Calculated properties

formula; space group; experiment; method; remark; result
Pb2YRuO6; C2/m; -; DFT-r2SCAN; -; net spin moment 0.00 Bohr magnetons per atom
tetragonal AlAs2Cs2IZn; I-4m2, no. 119; -; DFT-r2SCAN; -; net spin moment 0.00 Bohr magnetons per atom
tetragonal BiHMnSr; P4/nmm, no. 129; -; DFT-HSE06; -; "HSE06 maximum zone-center phonon frequency without the non-analytical term correction 805 1/cm; IR intensity of the strongest mode (HSE06) 3178 km/mol per formula unit; summed intensity of all IR-active modes per unit volume with the HSE06 hybrid functional 67.64 km/mol per Å³; strongest IR line intensity normalized to the sum of all IR intensities, calculated with HSE06 51 %"
KBaInTe2; R3m; -; DFT-r2SCAN; -; calculated E_gap 1.48 eV
hexagonal OSrTeZn; P63mc, no. 186; -; DFT-r2SCAN; -; E_f -1.83 eV/atom
rhombohedral BGdO3; R-3c, no. 167; BGdO3 (P63/mmc): volume = 12.60 Å³/atom (diffraction); DFT-r2SCAN; -; average volume per atom 12.4 A^3/atom
LaCuO2; P63/mmc; -; DD-r2SCANH with spin-orbit coupling; -; calculated E_gap 4.42 eV
monoclinic Be2O4Si; Pc, no. 7; Be2O4Si (R-3): formation enthalpy = -2117 kJ/mol, or -3.134 eV/atom (298 K); DFT-r2SCAN; -; E_f -2.94 eV/atom
orthorhombic InO2Sc3; Pmmn, no. 59; -; Meep, on r2SCAN; -; "WGP extinction ratio at 365 nm 18.1 dB; optical transmission through the wire-grid polarizer (WGP) at 365 nm 62 %"
rhombohedral Bi3S6Sc(11-20) surface; R-3, no. 148; -; r2SCAN+rVV10; -; ionisation energy 5.62 eV
rhombohedral MnO3Ti; R3c, no. 161; MnO3Ti (ilmenite, R-3): highest zone-centre phonon = 684 cm⁻¹ (ceramic, 300 K, Raman spectroscopy); r2SCAN+U; without LO-TO splitting; highest-frequency Γ mode without LO–TO splitting 773 1/cm
Hf6Po2S; P-3m1; -; DFT-r2SCAN; -; "calculated density 12.32 g cm⁻³; energy above the lowest-energy combination of other phases 174 meV/atom; cohesion energy 5.57 eV/atom; DOS at the Fermi level 0.29 per eV per atom"